## antimony sesquioxide [C2/m, no. 12]
DFT-HSE06 results
calculated lowest direct bandgap: 2.87 eV
calculated band gap in the presence of spin-orbit coupling: 2.55 eV
calculated smallest direct gap including spin–orbit coupling (SOC): 2.85 eV
experiment: Sb2O3 (Pccn): optical gap 3.32 eV (taking the transition as direct, at an unstated temperature, by diffuse reflectance, on a powder); Sb2O3 (senarmontite, Fd-3m): band gap 4.2 eV

## Cu3Au-type VIr₃
DFT-r2SCAN results
Bader partial charge averaged over V sites: 1.41 e
Bader partial charge averaged over Ir sites: -0.47 e

## Ni₄CuSn [C2/m, no. 12]
DFT-r2SCAN results
K_0: 187 GPa

## PtIn₆Ge₂ [P-62m, no. 189]
DFT-r2SCAN results
Bader partial charge averaged over Pt sites: -1.35 e
Bader partial charge averaged over In sites: 0.43 e
Bader partial charge averaged over Ge sites: -0.62 e

## YZrRh2 [P4/mmm]
DFT-r2SCAN results
electronic density of states at the Fermi level N(E_F): 0.72 per eV per atom

## CsUH₂Cl₈ [P-1, no. 2]
r2SCAN+rVV10 results
magnitude of the U spin magnetic moment with spin-orbit coupling: 1.00 Bohr magnetons
total spin mag. moment incl. SO coupling: 0.93 μB per formula unit

## KY(NH₂)₄ [C2/c, no. 15]
DFT-r2SCAN results
theoretical density: 2.08 g/cm³

## K₃LiMn₂Cl₉ [P-3m1, no. 164]
DFT-HSE06 results
calculated electronic band gap: 0.0 eV

## NaBaVO4 [Cmcm]
DFT-HSE06 results
calculated electronic band gap: 5.0 eV

## SrPd₄Bi [F-43m, no. 216]
DFT-r2SCAN results
theoretical density: 10.3 g/cm³

## V5Sn [Cmmm]
DFT-r2SCAN results
Drude plasma energy ħΩ_p: 2.61 eV
rms Fermi velocity ⟨v_F²⟩^(1/2): 2.00 ×10⁵ m/s
bulk resistivity × electron mean free path: 16.5 ×10⁻¹⁶ Ω m²
ω_p,min: 2.17 eV
largest intraband plasma frequency: 3.13 eV
ρλ product along the best axis: 11.9 ×10⁻¹⁶ Ω m²

## Cs₂KCl₃ [P-3m1, no. 164]
r2SCAN+rVV10 results
average Bader volume per Cs atom: 39.3 Å3
average Bader volume per K atom: 22.3 Å3
average Bader volume per Cl atom: 39.5 Å3

## Y₅BiTe₅ [C2/m, no. 12]
r2SCAN+rVV10 results
unscreened Drude ħω_p: 3.37 eV
smallest principal value of unscreened ħω_p: 2.98 eV
lowest plasmon frequency: 1.25 eV
width of the transparent region above the plasmon frequency: 0.37 eV
absorptance averaged over the solar spectrum in the opaque limit: 65 %
luminous transmittance of a 10 nm thick film: 60 %

## RbBiIn2Br6 [R3]
r2SCAN+rVV10 results
Bi quadrupolar coupling constant C_Q (absolute value): 1.01 MHz
highest Bi NQR frequency: 0.168 MHz

## Sr2FeCrO6 [P1]
r2SCAN+U results
3d-projected electron count per Fe site in the occupied bands: 5.7
mean energy of the filled iron 3d states measured from the valence band edge: -5.75 eV
3d-projected electron count per Cr site in the occupied bands: 3.9
mean energy of the filled chromium 3d states measured from the valence band edge: -3.92 eV
2p-projected electron count per O site in the occupied bands: 5.1
mean energy of the filled oxygen 2p states measured from the valence band edge: -2.67 eV

## Cu₃InO₆ [Cmmm, no. 65]
DFT-r2SCAN results
shortest Cu–O distance: 1.81 Å
shortest In–O distance: 2.15 Å

## Ta₂CAs [R3m, no. 160]
DFT-r2SCAN results
spectral reflectance R(λ) at 450 nm: 47 %
spectral reflectance R(λ) at 550 nm: 46 %
spectral reflectance R(λ) at 633 nm: 44 %
spectral reflectance R(λ) at 650 nm: 44 %

## MgSi [Pnma, no. 62]
DFT-r2SCAN results
calculated electronic band gap: 0.0 eV

## Zr₄In₂CP [P-3m1, no. 164]
DFT-r2SCAN results
Drude plasma energy ħΩ_p: 2.98 eV
rms Fermi velocity ⟨v_F²⟩^(1/2): 3.74 ×10⁵ m/s
bulk resistivity × electron mean free path: 23.9 ×10⁻¹⁶ Ω m²
ω_p,min: 2.01 eV
largest intraband plasma frequency: 3.36 eV
ρλ product along the best axis: 18.9 ×10⁻¹⁶ Ω m²

## lithium vanadyl arsenate [Pnma, no. 62]
r2SCAN+U results
3d-projected electron count per V site in the occupied bands: 3.0
mean energy of the filled vanadium 3d states measured from the valence band edge: -3.43 eV
4s-projected electron count per As site in the occupied bands: 0.5
mean energy of the filled arsenic 4s states measured from the valence band edge: -9.91 eV
4p-projected electron count per As site in the occupied bands: 1.2
mean energy of the filled arsenic 4p states measured from the valence band edge: -6.20 eV

## ZrNb₆Sn₆ [P6/mmm, no. 191]
DFT-r2SCAN results
spectral reflectance R(λ) at 450 nm: 47 %
spectral reflectance R(λ) at 550 nm: 51 %
spectral reflectance R(λ) at 633 nm: 54 %
spectral reflectance R(λ) at 650 nm: 54 %

## HfOsIrGa [F-43m, no. 216]
DFT-r2SCAN results
calculated lowest direct bandgap: 0.13 eV
calculated band gap in the presence of spin-orbit coupling: 0.00 eV

## Fr₂Mg₂S₃ [C2/m, no. 12]
r2SCAN+rVV10 shifted to the HSE06 gap results
static refractive index n(0): 1.98
ion-clamped dielectric constant: 3.94
real refractive index (589 nm): 2.05
long-wavelength Δn: 0.032
birefringence at 589 nm: 0.035
Abbe no.: 21

## MgHgSe₂ [Cm, no. 8]
r2SCAN+rVV10 results
stiffness matrix element C11: 79.7 GPa
stiffness matrix element C12: 35.5 GPa
stiffness matrix element C13: 38.8 GPa
stiffness matrix element C22: 77.4 GPa
stiffness matrix element C23: 43.8 GPa
stiffness matrix element C33: 68.3 GPa